Calculated properties

Q: What does HISS give for cubic boron arsenide [F-43m] (using the r²SCAN-relaxed structure)?
A: The calculated energy gap is 2.16 eV.
Measurements on it find a band gap of 1.83 eV (zincblende, single crystal, UV-Vis transmission).

Task: estimate the vdW-DF-cx result for iron orthosilicate olivine.
Answer: calculated energy gap 0.00 eV

Q: What does vdW-DF3-opt2 give for CoBr2 [P-3m1]?
A: The calculated energy gap is 0.14 eV.
Measurements on CoBr2 (P-3m1) find a band gap of 3.0 eV (film, 1 layer, scanning tunnelling spectroscopy).

Q: What does r2SCAN0 give for chalcopyrite copper indium telluride?
A: The calculated energy gap is 1.95 eV.
As measured, CuInTe2 (I-42d) has a band gap of 0.95 eV.

Task: estimate the DD-r2SCANH with spin-orbit coupling result for γ-cesium lead iodide (r2SCAN+rVV10 optimized structure).
Answer: calculated energy gap 1.77 eV

Task: estimate the r2SCAN0 result for Cs2Sb [Pnma].
Answer: calculated energy gap 1.53 eV

Q: What does revTPSS give for tetragonal TlInTe2 [I4/mcm]?
A: The calculated energy gap is 0.37 eV.
In experiments on it, the band gap is 0.86 eV (indirect).

Task: estimate the G0W0 from r2SCAN result for Sr2SnS3F2 [Pnma] (on the r2SCAN structure).
Answer: calculated energy gap 3.97 eV
Measurements on Sr2SnS3F2 (orthorhombic) find a band gap of 3.06 eV.

Q: What does DD-RSH-CAM with r2SCAN's spin-orbit coupling give for monoclinic KSb5S8 [Pc] (r2SCAN+rVV10 optimized structure)?
A: The calculated energy gap is 2.26 eV.
In experiments on KSb5S8 (Pc), the optical gap is 1.82 eV (crystalline).

Q: What does PBE0 give for chalcopyrite ZnSnAs2 [I-42d]?
A: The calculated energy gap is 1.24 eV.
Experiment gives it a band gap of 0.7 eV (polycrystal, thermal gap from Arrhenius slope of high-temperature conductivity).

Task: estimate the vdW-DF2 result for rock-salt strontium telluride.
Answer: calculated energy gap 1.95 eV
In the lab, SrTe (Fm-3m) shows a smallest direct gap of 3.6 eV (optical spectroscopy).

Q: What does HSE06+D3 give for YVO4 [I41/amd]?
A: The calculated energy gap is 4.61 eV.
When YVO4 (I41/amd) is measured, the band gap is 3.8 eV.